Computed values

## GaAlSe3 in C2/m, sheet, 1 layer
GAM results
remark: doubtful: it includes the strain energy of another functional's geometry
energy of formation: -0.28 eV per atom

## titanium gallium phosphide (Ti$_6$Ga$_2$P) in P$\bar{6}$2m, germanium on the gallium site (GeGa), 1 of 6 replaced
optB86b-vdW results
density of states within about 0.4 eV of the Fermi level: 0.913 states/eV per atom

## Y12Ni6Sn in Im-3
r²SCAN results
density of states within about 0.4 eV of the Fermi level: 0.794 states/eV per atom

## Ba2Zn3In2 in C2/m, Al substituting for Zn (4-fold site), 1 in 12
HISS results
density of states within about 0.4 eV of the Fermi level: 0.569 states/eV per atom

## SrLa$_2$Sn$_2$ intermetallic in P4/mbm
MACE-MPA-0 (machine-learned potential) results
energy of formation: -0.67 eV per atom

## ScPt12Sn3 in P4/mmm, neutral H interstitial, 32-atom cell, from the pure elements
rMS-RPBEl results
remark: doubtful: it includes the strain energy of another functional's geometry
defect formation energy: 0.67 eV

## Ti$_3$TaW$_4$ intermetallic in Cmm2
r²SCAN results
lattice constant a: 3.187 Å
lattice constant b: 4.535 Å
lattice constant c: 18.03 Å
density: 13.51 g/cm³
mean distance to the nearest neighbour: 2.729 Å
shortest distance between two atoms: 2.702 Å

## B2 ScZn in Pm-3m, (110) surface, 11.7 Å film
r²SCAN+D3(BJ)-ATM results
density of states within about 0.2 eV of the Fermi level: 0.889 states/eV per atom

## Ca2PtPd3Si4 in P-4m2, neutral Pt-on-Si antisite (site 1 of 3), 40-atom cell, from the pure elements
r²SCAN results
defect formation energy: 0.09 eV

## n = 3 Ruddlesden–Popper Ti$_3$Sr$_4$O$_{10}$, gallium on the titanium site (GaTi) (site 2 of 2), 8.33% Ga-doped
HSE06 results
theoretical widest gap near the Fermi level: 3.342 eV
theoretical gap between filled and empty levels: 0.000 eV
observed: Ti3Sr4O10 (I4/mmm): band gap 3.39 eV (film, 49.3 nm, in the basal plane, ellipsometry and reflectivity)

## manganese rhenium oxide (Mn$_3$ReO$_6$) in P2$_1$/c
PBEsol results
remark: not the ground state; doubtful
lowest optical phonon at the zone centre (negative if imaginary): 63.47 cm⁻¹

## ScSb$_3$Se$_3$Te$_3$ in Cm, neutral vacant tellurium site (VTe) (site 1 of 3), 30-atom simulation cell, with respect to the elemental phases
LDA results
remark: doubtful: it includes the strain energy of another functional's geometry
defect formation energy: 1.53 eV